Computed values

HISS gives C4H5N3O5 [P-1] (at 3 GPa) a calculated min. direct gap of 3.914 eV.
evGW0@r2SCAN gives rhombohedral sulphur a calculated electronic band gap of 4.37 eV. Measurements on S (Fddd) find a band gap of 2.65 eV (direct).
DFT-HSE06 predicts that Ga2TeSe2 [P1, #1] (-2.4% equibiaxial strain in (001)) has a calculated electronic band gap of 1.98 eV.
DFT-r2SCAN gives neptunium trihydride (NpH3) [P-3m1, #164] (+2.4% equibiaxial strain in (0001)) a near-Fermi-level density of states (DOS, window half-width ≈ 0.4 eV) of 0.516 states/eV per atom, an energy relative to the unstrained structure of 7.857 meV atom⁻¹ and an average in-plane stress (tensile positive) of 4.661 GPa.
BLYP predicts that ZrW2AlC4 [C2/m] has a formation enthalpy of -0.26 eV atom⁻¹.
DFT-HSE06 gives Hf3Pt [Pm-3n] a formation enthalpy of -0.55 eV atom⁻¹.
r2SCAN+D3(BJ)-ATM predicts that C14H16Cl2N2O6 [P-1, #2] (remark: doubtful) has a m_h* (harmonic average over directions) of 5.838 mₑ.
PET-OMat-S (machine-learned potential) predicts that In5Ga2AsSb6 [R3m, #160] has a Voigt–Reuss–Hill shear modulus of 19.32 GPa, a modulus of elasticity (Hill average) of 49.60 GPa, a second-order elastic constant C11 of 67.22 GPa, a second-order elastic constant C12 of 26.15 GPa, a second-order elastic constant C13 of 19.52 GPa and a second-order elastic constant C33 of 79.82 GPa.
DFT-HSE06 gives CsTmO2 [R-3m, #166] a calculated electronic band gap of 0.00 eV.
DFT-HSE06 gives Na2UO3 [C2/m, #12] a maximum spin magnetic moment on a single atom of 2.017 μB.
DFT (LDA) gives SnGe3Se3Te [Pm, #6] (under +1.12% shear between [010] and [100]) (remark: doubtful: the gap is so narrow that the bands may be inverted) a m_h* (harmonic average over directions) of 0.267 mₑ.
DFT-r2SCAN predicts that Ca3Ti2O7 [I4/mmm] has a ρ_calc of 3.788 g/cm³, an average nearest-neighbor distance ⟨d_NN⟩ of 2.046 Å, an a of 3.842 Å, a cell length c of 19.48 Å and a mean bond length between the Ti site and its 6 nearest neighbours of 1.929 Å. In experiments on Ca3Ti2O7 (Cmc21), the density is 3.75 g/cm³ (annealed at 1200 C).
DFT-r2SCAN gives MoPO5 [C2/c, #15] (external pressure of 4 GPa) an average volume per atom of 11.6 Å^3/atom. Experiment gives MoPO5 (Cc) at ambient pressure a volume of 12.23 Å³/atom (300 K, diffraction).
WC predicts that Hf2Ti2Ge3 [C2/m, #12] has a near-Fermi-level density of states (DOS, window half-width ≈ 0.2 eV) of 0.532 states/eV per atom.
PET-OMAD-S (machine-learned potential) predicts that TiNbGe2Si2 [C2] (-2.4% uniaxial strain along [010], other dimensions held) has an energy relative to the unstrained structure of 7.319 meV atom⁻¹ and a uniaxial stress (tension positive) of -6.748 GPa.
PET-OMat-S (machine-learned potential) predicts that ScWMo4 [C2/m, #12] has a formation enthalpy of 0.02 eV atom⁻¹.